At the Boltzmann equation in r2SCAN level, chalcopyrite ZnGeN2 (temperature: 300) shows a Tr(κL)/3 (r2SCAN, T = 300 K) of 64.1 W/mK, a lowest principal lattice thermal conductivity at 300 K from the phonon Boltzmann equation with r2SCAN force constants of 61.54 W/mK, a lattice thermal conductivity anisotropy ratio κ_max/κ_min at 300 K (BTE, r2SCAN) of 1.13, a r2SCAN Boltzmann-equation mean phonon linewidth relative to frequency at 300 K of 0.65 % and an off-diagonal share of the lattice thermal conductivity at 300 K from r2SCAN Boltzmann transport of 0.51 %. According to Boltzmann equation in r2SCAN, chalcopyrite ZnSiAs2 (I-42d) (temperature: 300) has a Tr(κL)/3 (r2SCAN, T = 300 K) of 22.0 W/mK, a lowest principal lattice thermal conductivity at 300 K from the phonon Boltzmann equation with r2SCAN force constants of 20.97 W/mK, a lattice thermal conductivity anisotropy ratio κ_max/κ_min at 300 K (BTE, r2SCAN) of 1.08, a r2SCAN Boltzmann-equation mean phonon linewidth relative to frequency at 300 K of 0.46 % and an off-diagonal share of the lattice thermal conductivity at 300 K from r2SCAN Boltzmann transport of 0.72 %. In the lab, ZnSiAs2 (I-42d) shows a thermal conductivity of 14 W/(m K) (300 K). At the Boltzmann equation in r2SCAN level, ZnBeO2 (I-42d) (temperature: 300) shows a Tr(κL)/3 (r2SCAN, T = 300 K) of 26.6 W/mK, a lowest principal lattice thermal conductivity at 300 K from the phonon Boltzmann equation with r2SCAN force constants of 23.45 W/mK, a lattice thermal conductivity anisotropy ratio κ_max/κ_min at 300 K (BTE, r2SCAN) of 1.20, a r2SCAN Boltzmann-equation mean phonon linewidth relative to frequency at 300 K of 0.89 % and an off-diagonal share of the lattice thermal conductivity at 300 K from r2SCAN Boltzmann transport of 1.14 %. According to Boltzmann equation in r2SCAN, SmLuO2(O2) (Cm) (temperature: 300) has a Tr(κL)/3 (r2SCAN, T = 300 K) of 13.4 W/mK, a lowest principal lattice thermal conductivity at 300 K from the phonon Boltzmann equation with r2SCAN force constants of 11.76 W/mK, a lattice thermal conductivity anisotropy ratio κ_max/κ_min at 300 K (BTE, r2SCAN) of 1.26, a r2SCAN Boltzmann-equation mean phonon linewidth relative to frequency at 300 K of 1.52 % and an off-diagonal share of the lattice thermal conductivity at 300 K from r2SCAN Boltzmann transport of 1.10 %. At the Boltzmann equation in r2SCAN level, Sc2MoN4 (Fd-3m) (temperature: 300) shows a Tr(κL)/3 (r2SCAN, T = 300 K) of 16.4 W/mK, a lowest principal lattice thermal conductivity at 300 K from the phonon Boltzmann equation with r2SCAN force constants of 16.38 W/mK, a lattice thermal conductivity anisotropy ratio κ_max/κ_min at 300 K (BTE, r2SCAN) of 1.00, a r2SCAN Boltzmann-equation mean phonon linewidth relative to frequency at 300 K of 1.82 % and an off-diagonal share of the lattice thermal conductivity at 300 K from r2SCAN Boltzmann transport of 2.94 %. According to Boltzmann equation in r2SCAN, half-Heusler ZrPdPb (F-43m) (temperature: 300) has a Tr(κL)/3 (r2SCAN, T = 300 K) of 10.04 W/mK, a lowest principal lattice thermal conductivity at 300 K from the phonon Boltzmann equation with r2SCAN force constants of 10.04 W/mK, a lattice thermal conductivity anisotropy ratio κ_max/κ_min at 300 K (BTE, r2SCAN) of 1.00, a r2SCAN Boltzmann-equation mean phonon linewidth relative to frequency at 300 K of 0.60 % and an off-diagonal share of the lattice thermal conductivity at 300 K from r2SCAN Boltzmann transport of 0.00 %. According to Boltzmann equation in r2SCAN, CuZn2AlTe4 (I-4) (temperature: 300) has a Tr(κL)/3 (r2SCAN, T = 300 K) of 11.6 W/mK, a lowest principal lattice thermal conductivity at 300 K from the phonon Boltzmann equation with r2SCAN force constants of 10.84 W/mK, a lattice thermal conductivity anisotropy ratio κ_max/κ_min at 300 K (BTE, r2SCAN) of 1.10, a r2SCAN Boltzmann-equation mean phonon linewidth relative to frequency at 300 K of 0.92 % and an off-diagonal share of the lattice thermal conductivity at 300 K from r2SCAN Boltzmann transport of 0.77 %. According to Boltzmann equation in r2SCAN, ZnB2O4 (I-4) (temperature: 300) has a Tr(κL)/3 (r2SCAN, T = 300 K) of 28.6 W/mK, a lowest principal lattice thermal conductivity at 300 K from the phonon Boltzmann equation with r2SCAN force constants of 28.31 W/mK, a lattice thermal conductivity anisotropy ratio κ_max/κ_min at 300 K (BTE, r2SCAN) of 1.03, a r2SCAN Boltzmann-equation mean phonon linewidth relative to frequency at 300 K of 0.98 % and an off-diagonal share of the lattice thermal conductivity at 300 K from r2SCAN Boltzmann transport of 0.76 %. At the Boltzmann equation in r2SCAN level, CsRbPbSi (I41/a) (temperature: 300) shows a Tr(κL)/3 (r2SCAN, T = 300 K) of 0.24 W/mK, a lowest principal lattice thermal conductivity at 300 K from the phonon Boltzmann equation with r2SCAN force constants of 0.23 W/mK, a lattice thermal conductivity anisotropy ratio κ_max/κ_min at 300 K (BTE, r2SCAN) of 1.12, a r2SCAN Boltzmann-equation mean phonon linewidth relative to frequency at 300 K of 5.77 % and an off-diagonal share of the lattice thermal conductivity at 300 K from r2SCAN Boltzmann transport of 37.78 %. At the Boltzmann equation in r2SCAN level, BaLu2PdO5 (Pnma) (temperature: 300) shows a Tr(κL)/3 (r2SCAN, T = 300 K) of 2.21 W/mK, a lowest principal lattice thermal conductivity at 300 K from the phonon Boltzmann equation with r2SCAN force constants of 1.91 W/mK, a lattice thermal conductivity anisotropy ratio κ_max/κ_min at 300 K (BTE, r2SCAN) of 1.30, an average frequency-normalised phonon broadening at 300 K at the r2SCAN level of 3.1 % and an off-diagonal share of the lattice thermal conductivity at 300 K from r2SCAN Boltzmann transport of 21.00 %. According to Boltzmann equation in r2SCAN, ScTi4Ni4CuGe5 (Imm2) (temperature: 300) has a Tr(κL)/3 (r2SCAN, T = 300 K) of 15.0 W/mK, a lowest principal lattice thermal conductivity at 300 K from the phonon Boltzmann equation with r2SCAN force constants of 10.99 W/mK, a lattice thermal conductivity anisotropy ratio κ_max/κ_min at 300 K (BTE, r2SCAN) of 1.56, a r2SCAN Boltzmann-equation mean phonon linewidth relative to frequency at 300 K of 0.37 % and an off-diagonal share of the lattice thermal conductivity at 300 K from r2SCAN Boltzmann transport of 1.50 %. According to Boltzmann equation in r2SCAN, CdGa4ON4 (Cmc21) (temperature: 300) has a Tr(κL)/3 (r2SCAN, T = 300 K) of 29.5 W/mK, a lowest principal lattice thermal conductivity at 300 K from the phonon Boltzmann equation with r2SCAN force constants of 13.22 W/mK, a lattice thermal conductivity anisotropy ratio κ_max/κ_min at 300 K (BTE, r2SCAN) of 3.12, a r2SCAN Boltzmann-equation mean phonon linewidth relative to frequency at 300 K of 0.47 % and an off-diagonal share of the lattice thermal conductivity at 300 K from r2SCAN Boltzmann transport of 0.72 %.